Simulation summary

DFT (r2SCAN) predicts that PbLaAgSeTe2 in Cmcm, no. 63 (remark: without LO-TO splitting) has a top optical phonon of 147 cm⁻¹.
r2SCAN+rVV10 gives C15 NbCr2 a density of states within about 0.2 eV of the Fermi level of 0.988 states/eV per atom.
DFT (PBEsol) gives Al5P4As in I-4m2, no. 119 (pressure: 3 GPa) a volume of 20 Å³ per atom.
SevenNet-l3i5 (machine-learned potential) gives CdAu2Sn in Pm, no. 6 (remark: doubtful: it relaxed to a cell whose proportions differ from the given one's by over 8%; without LO-TO splitting) a top optical phonon of 131 cm⁻¹.
mBEEF predicts that GeSiC in P3m1, no. 156 (uniaxial strain ∥ [0001]: -3%) has a computed band gap of 0.0 eV.
DFT (PBEsol) predicts that CsKZrF6 in P312 has a volume of 23 Å³ per atom.
hybrid DFT (HSE06) gives Ca8CoPt in Fm-3m, no. 225 an energy of formation of -0.1 eV per atom.
rVV10 predicts that SbSe in P-3m1, no. 164 (constrained to the SbS lattice) has a lowest optical phonon at the zone centre (negative if imaginary) of 27.78 cm⁻¹.
DFT (r2SCAN) predicts that AgGa3 in P4/mmm, no. 123 (remark: doubtful) has a mean Fermi velocity of 10.62 10⁵ m/s.
hybrid DFT (HSE06) predicts that LaMgPtGe2 in I-4m2, no. 119 has a lowest optical phonon at the zone centre (negative if imaginary) of 68.86 cm⁻¹.
DFT (PBEsol) gives CaTe in F-43m, no. 216 (pressure: 1.5 GPa) a volume of 41 Å³ per atom. Experimentally, CaTe (Fm-3m) at ambient pressure has a volume of 31.93 Å³/atom (diffraction).
DFT (PBEsol) predicts that wurtzite GaN in P63mc has a volume of 11 Å³ per atom. Measurements on it find a volume of 11.52 Å³/atom (diffraction).
MVS predicts that Sr3PbS4 in Pm-3m, no. 221 has a computed band gap of 1.6 eV.
CAM-B3LYP gives anatase-type ZrO2 in I41/amd (+2.4% biaxial strain in the (110) plane) a computed smallest direct gap of 8.921 eV. Measurements on unstrained ZrO2 (monoclinic, P21/c) find a smallest direct gap of 5.3 eV (electron energy loss spectroscopy).
hybrid DFT (HSE06) predicts that LiAg4Cl5 in I4/m has a computed smallest direct gap of 3.523 eV and a hole mass (harmonic mean over directions) of 1.093 m_e.
DFT (PBEsol) predicts that Au5Sn2 in P4/mmm, no. 123 has a resistivity at 300 K of 24 μΩ cm.
SG4 predicts that Zr3S4Se2 in C2/m, no. 12 (constrained to the Sn3S4Se2 lattice) has a computed band gap of 0.6 eV.
DFT (PBEsol) gives antifluorite Ca2Ge a volume of 30 Å³ per atom. Experimentally, Ca2Ge (P63mc) has a volume of 31.39 Å³/atom (diffraction).
DFT (PBEsol) predicts that MnCuF6 in R-3, no. 148 (constrained to the MnAgF6 lattice) has a density of states within about 0.2 eV of the Fermi level of 0.458 states/eV per atom, a spin polarisation near the Fermi level of -99.27 % and a largest spin moment on one atom of 2.507 μB.
vdW-DF-cx predicts that černýite (Cu2CdSnS4) has a volume of 21 Å³ per atom.
hybrid DFT (HSE06) gives ZrNiSi in Imma, no. 74 an energy of formation of -0.7 eV per atom.
DFT (r2SCAN) predicts that Ni3Ag in Pm-3m, no. 221 (constrained to the Ni3In lattice) has a net moment of 0.5 μB per atom.
PET-OMat-S (machine-learned potential) predicts that RuPt2NiAl4 in Cmmm, no. 65 (remark: without LO-TO splitting) has a top optical phonon of 390 cm⁻¹.
r2SCAN+SOC predicts that NbWB2 in Amm2, no. 38 has a density of states within about 0.2 eV of the Fermi level of 0.352 states/eV per atom, a mean Fermi velocity of 5.989 10⁵ m/s, a Drude plasma energy (mean over directions) of 6.082 eV and a resistivity times mean free path, ρλ (mean over directions) of 9.415 10⁻¹⁶ Ω m².